Calculated properties

r2SCAN run on SrPbF5 [Cmcm] finished: formation energy = -3.15 eV/atom
HSE06 run on MgCd2MnTe4 [I-42m] finished: calculated band gap = 2.32 eV
r2SCAN, for the best-conducting or the mean polarisation run on BaBiI [P4/nmm] finished: energy of the lowest plasmon for the best-conducting or the mean polarisation = 2.30 eV
r2SCAN run on Ba2ZnUO6 [Fm-3m] (remark: without LO-TO splitting) finished: highest zone-center phonon = 743 cm-1 [experiment: highest zone-centre phonon = 762 cm⁻¹ (powder, Raman)]
r2SCAN run on rubidium bisulfide (RbHS) [P4/nmm] finished: density = 2.77 g/cm³, energy above competing phases = 25 meV/atom, cohesive energy = 2.89 eV/atom
Boltzmann equation in r2SCAN run on PrZrO2N [P21/c] finished: share of the lattice thermal conductivity that is tunnelling between modes at 300 K by the Boltzmann equation in r2SCAN = 11 %, mean lattice thermal conductivity at 300 K by the Boltzmann equation in r2SCAN = 5.41 W/(m K), ratio of the lattice thermal conductivity in r2SCAN at 300 K in the best direction to that in the worst = 1.2, lattice thermal conductivity in r2SCAN at 300 K in the worst direction = 5.00 W/(m K), mean width of the phonons, as a share of their frequency, in r2SCAN at 300 K = 2.6 %
r2SCAN run on thallium iodate (TlIO3) [R3m] finished: density = 6.79 g/cm³, energy above competing phases = -8 meV/atom, cohesive energy = 2.93 eV/atom [experiment: density = 6.8 g/cm³ (trigonal)]
r2SCAN+rVV10 run on Cs2NaSbF6 [Fm-3m] finished: formation energy = -2.85 eV/atom